Calculated properties

When unstrained AgTaO3 (R3c) is measured, the volume is 12.10 Å³/atom (diffraction). AgTaO3 [R-3c] (+1.5% uniaxial strain along [0001]) was studied in revTPSS, where its mean atomic volume equals 12.2 Å³/atom.

Within PET-OMat-S (machine-learned potential), GeSc2Te4 [I-4m2] (at 4 GPa) is found to have a mean atomic volume of 27.4 Å³/atom.

Pb₂ZrSnO₆ [P4mm, No. 99] was studied in DFT-PBEsol, where its mean atomic volume equals 14.1 Å³/atom.

Within DFT-r2SCAN, MgCdS₂ [P3m1, No. 156] (+0.5% uniaxial deformation along [1-100]) is found to have a mean atomic volume of 24.0 Å³/atom.